Computed values

DFT-LDA run on hcp copper, (0001)-plane biaxial strain: +4.5% finished: atomic volume = 11.5 Å^3/atom [experiment: unstrained Cu (Fm-3m): volume 11.81 Å³/atom (diffraction)]
GGA-PBEsol run on tetragonal W3Mo3Pt2 [P-4m2, tetragonal], (001)-plane biaxial strain: -2.4% finished: atomic volume = 15.0 Å^3/atom
r²SCAN-L run on tetragonal HfRhIn5 [P4/mmm, tetragonal] finished: atomic volume = 21.8 Å^3/atom
r²SCAN+D3(BJ)-ATM run on tetragonal BaCuAsF [P4/nmm, tetragonal] finished: atomic volume = 20.1 Å^3/atom
r2SCAN meta-GGA run on Co2AgSi4 [R-3m] finished: atomic volume = 14.1 Å^3/atom
GGA-PBEsol run on monoclinic Ge2BiSbSe6 [Cm, monoclinic] finished: atomic volume = 23.9 Å^3/atom
BEEF-vdW run on AgAu5In4Sb4 [P-1] finished: atomic volume = 26.1 Å^3/atom
HSE06 hybrid DFT run on tetragonal Ir2CoNiAl4 [P4mm, tetragonal] finished: atomic volume = 12.6 Å^3/atom
HSE06 hybrid DFT run on orthorhombic ZrTaTi6 [Amm2, orthorhombic] finished: atomic volume = 18.0 Å^3/atom
HSE06 hybrid DFT run on rhombohedral Be3ZnSTe3 [R3m, rhombohedral] finished: atomic volume = 21.7 Å^3/atom
HSE03+SOC run on orthorhombic BaCuSO [Pmmm, orthorhombic], -1.5% [001] uniaxial strain finished: atomic volume = 20.1 Å^3/atom
GGA-PBEsol run on trigonal ScTlTe2O8 [P-3m1, trigonal] finished: atomic volume = 18.1 Å^3/atom
GGA-PBEsol run on monoclinic BiTeSe3 [P21/m, monoclinic], pressurized to 6 GPa (remark: doubtful: it relaxed to a cell whose proportions differ from the given one's by over 8%) finished: atomic volume = 24.5 Å^3/atom
r2SCAN meta-GGA run on hexagonal Ca3As2 (tricalcium diarsenide) [P63/mmc, hexagonal] finished: atomic volume = 33.0 Å^3/atom
HSE06 hybrid DFT run on Ni3In [P63/mmc], at 12 GPa (remark: doubtful) finished: atomic volume = 12.2 Å^3/atom
PET-MAD-S 1.6 (machine-learned potential) run on triclinic HgGaAlSe3Te [P1, triclinic] finished: atomic volume = 27.9 Å^3/atom
HISS run on C14 TiCr2 [P63/mmc, hexagonal] finished: atomic volume = 12.8 Å^3/atom [experiment: volume 14.05 Å³/atom (diffraction)]
PET-OMat-S (machine-learned potential) run on tetragonal PtIr4Al5 [P4/m, tetragonal] finished: atomic volume = 13.9 Å^3/atom
GGA-PBEsol run on trigonal Hg2Zn2SeTe3 [P3m1, trigonal] finished: atomic volume = 29.7 Å^3/atom
SG4 run on hexagonal CuAg6Sb2 [P-62m, hexagonal] finished: atomic volume = 18.8 Å^3/atom
r2SCAN meta-GGA run on orthorhombic ScCo [Cmcm, orthorhombic] finished: atomic volume = 16.4 Å^3/atom [experiment: ScCo (Pm-3m): volume 15.55 Å³/atom (diffraction)]
r2SCAN meta-GGA run on HfV3Al2C2 [P3m1] finished: atomic volume = 13.0 Å^3/atom
PET-OMAD-S+D3(BJ) (machine-learned potential) run on rhombohedral HfOI2 [R3m, rhombohedral], pressurized to 1 GPa finished: atomic volume = 21.8 Å^3/atom
r2SCAN meta-GGA run on monoclinic Ti4CoAl3 [Cm, monoclinic], (001)-plane biaxial strain: -0.5% finished: atomic volume = 15.3 Å^3/atom